{"compound": "LiBa2GaS4", "space_group": "P2_1/m, No. 11", "method": "HSE06 hybrid DFT", "theoretical band gap Eg [eV]": 3.06, "observed": "band gap 3.54 eV (diffuse reflectance)"}
{"compound": "Hf5Sn2S12", "space_group": "C2/m, No. 12", "method": "DFT (PBE)", "atomic volume [Å³ per atom]": 26.6}
{"compound": "MgFe3B8O16", "space_group": "P-4, No. 81", "method": "r²SCAN+U", "E_f [eV per atom]": -2.42}
{"compound": "La2NiSb2", "space_group": "P6_3/mmc, No. 194", "method": "r2SCAN meta-GGA", "crystal density [g/cm³]": 6.84, "energy above the lowest-energy combination of other phases [meV/atom]": 51, "energy of cohesion [eV per atom]": 4.70, "N(EF) [per eV per atom]": 0.16}
{"compound": "CsPaOCl4", "space_group": "P4/mcc, No. 124", "system": "spin-unpolarized", "method": "r2SCAN meta-GGA", "E_f [eV per atom]": -2.60}
{"compound": "BaNiO2", "space_group": "Cmcm, No. 63", "method": "a test of r²SCAN+U's magnetic order (no splitting calculated)", "HSE06 mean altermagnetic band splitting [eV]": 0.000}
{"compound": "U4Ru7As6", "space_group": "Im-3m, No. 229", "method": "r2SCAN meta-GGA", "atomic volume [Å³ per atom]": 17.1, "observed": "volume 16.85 Å³/atom (diffraction)"}
{"compound": "La2MnAs2S", "space_group": "Pmmn, No. 59", "method": "r2SCAN meta-GGA", "maximum local magnetic moment [μ_B]": 3.98, "saturation magnetic polarisation Js [T]": 0.00, "absolute DOS spin polarization at EF [%]": 0.0, "energy change from FM to the most stable non-FM ordering [meV per magnetic atom]": -383}
{"compound": "Lu2TlPb2", "space_group": "I4/mmm, No. 139", "system": "spin-unpolarized", "method": "r2SCAN meta-GGA", "atomic volume [Å³ per atom]": 27.7}
{"compound": "Co2Zn3", "space_group": "P4_132, No. 213", "method": "r2SCAN meta-GGA", "atomic volume [Å³ per atom]": 12.4}
{"compound": "Ti3Mn2Sn3", "space_group": "Cmcm", "method": "r2SCAN meta-GGA", "crystal density [g/cm³]": 6.92, "energy of cohesion [eV per atom]": 4.00, "N(EF) [per eV per atom]": 0.676}
{"compound": "SmZn5", "space_group": "P6/mmm", "method": "r²SCAN+rVV10", "crystal density [g/cm³]": 7.90, "energy above the lowest-energy combination of other phases [meV/atom]": -10, "N(EF) [per eV per atom]": 0.31}
{"compound": "Ba2SrWO6", "space_group": "P2_1/c, No. 14", "method": "DFT (PBEsol)", "crystal density [g/cm³]": 6.86}
{"compound": "AgYTe2", "space_group": "P-3m1, No. 164", "method": "r²SCAN+rVV10", "total magnetic moment per atom [μB/atom]": 0.00}
{"compound": "YCo2B2C", "space_group": "I4/mmm", "method": "r2SCAN meta-GGA", "bulk modulus B0 [GPa]": 191}
{"compound": "LaNbO4", "space_group": "I4_1/amd, No. 141", "method": "r2SCAN meta-GGA", "E_f [eV per atom]": -3.35}
{"compound": "TlAlTe2", "space_group": "C2/m, No. 12", "method": "HSE06 hybrid DFT", "theoretical band gap Eg [eV]": 0.95}
{"compound": "ScNi2Al", "space_group": "Fm-3m", "method": "DFT (PBE)", "theoretical band gap Eg [eV]": 0.00}
{"compound": "CaBe2As2", "space_group": "P-3m1", "method": "diffusion Monte Carlo on cohesion (with LDA's fixed nodes)", "atomisation energy per atom calculated with diffusion QMC [eV per atom]": 3.59}
{"compound": "MgAl2O4 spinel", "method": "DFT (PBE)", "E_f [eV per atom]": -2.95, "observed": "formation enthalpy -548.76 kcal/mol (298 K)"}
{"compound": "FeOs2O6", "space_group": "C2/m", "method": "r²SCAN+U", "modulus of elasticity in shear [GPa]": 121.5}
{"compound": "LiSrVO4", "space_group": "P31c, No. 159", "method": "r2SCAN meta-GGA", "total magnetic moment per atom [μB/atom]": 0.00}
{"compound": "PdSbO4", "space_group": "I4_1md, No. 109", "method": "r2SCAN meta-GGA", "total magnetic moment per atom [μB/atom]": 0.17}
{"compound": "AlRuO4", "space_group": "P2_1/c, No. 14", "method": "HSE06 hybrid DFT", "theoretical smallest direct band-gap energy Eg,dir [eV]": 1.84}
{"compound": "KCu5S4", "space_group": "Amm2", "system": "no spin", "method": "r2SCAN meta-GGA", "E_f [eV per atom]": -0.41}
{"compound": "NaNiF3", "space_group": "R3c", "method": "r²SCAN+U", "E_f [eV per atom]": -2.60}
{"compound": "Li2CuO2", "space_group": "Immm", "method": "HSE06+D3", "theoretical smallest direct band-gap energy Eg,dir [eV]": 4.01, "crystal density [g/cm³]": 3.93, "observed": "density 3.68 g/cm³ (single crystal, X-ray diffraction)"}
{"compound": "Na5GaGe2", "space_group": "P2_1/m, No. 11", "method": "r2SCAN meta-GGA", "atomic volume [Å³ per atom]": 26.3}
{"compound": "Li2Se", "space_group": "P6_3mc, No. 186", "method": "HSE06 hybrid DFT", "theoretical band gap Eg [eV]": 3.75}
{"compound": "VNF", "space_group": "P4_2/m, No. 84", "method": "DFT (PBE)", "crystal density [g/cm³]": 4.23, "energy above the lowest-energy combination of other phases [meV/atom]": 221, "energy of cohesion [eV per atom]": 5.52, "N(EF) [per eV per atom]": 0.26}
{"compound": "CsAuBrCl2", "space_group": "Imm2, No. 44", "method": "r²SCAN+rVV10", "crystal density [g/cm³]": 5.25, "energy of cohesion [eV per atom]": 2.96}
{"compound": "Cs3MnO2(SeO3)", "space_group": "P-1", "method": "PBE+U", "theoretical smallest direct band-gap energy Eg,dir [eV]": 1.61}